HSE06 hybrid DFT gives the (110) surface of rock-salt SnSe (space group Fm-3m) (4.2 Å film) an ionization energy of 5.17 eV. Experiment gives SnSe (orthorhombic (GeS-type, Pnma)) an ionisation energy of 4.92 eV ((100) face, XPS secondary cut-off).